First-principles data

TaFe<sub>4</sub>Hg in F-43m / MACE-MPA-0 (machine-learned potential) / volume 13.8 A^3/atom
Be<sub>8</sub>CoIrAl<sub>2</sub> in P-4m2 / DFT-PBEsol / volume 9.1 A^3/atom
Al<sub>4</sub>NP<sub>2</sub>As in Pmm2 / mBEEF / volume 17.8 A^3/atom
tetragonal CaTiO3 in I4/mcm, +1.6% uniaxial strain along [100] / hybrid DFT (HSE06) / volume 11.2 A^3/atom [experiment: unstrained CaTiO3 (I4/mcm): volume 11.76 Å³/atom (298 K, diffraction)]
Mg<sub>3</sub>Cd<sub>2</sub>ZnS<sub>6</sub> in P3m1 / hybrid DFT (HSE06) / volume 23.2 A^3/atom
Ag<sub>2</sub>CuInS<sub>4</sub> in I-42m, +1.6% isotropic strain within the (001) plane / PET-OMat-S (machine-learned potential) / volume 22.6 A^3/atom
Sc5HfN6 in C2/m, -1% uniaxial strain along [100] / DFT (r2SCAN) / volume 11.4 A^3/atom
KAg<sub>3</sub>ZnC<sub>6</sub>N<sub>6</sub> in P312 / DFT-PBEsol (remark: doubtful: it relaxed to a cell whose proportions differ from the given one's by over 8%) / volume 18.2 A^3/atom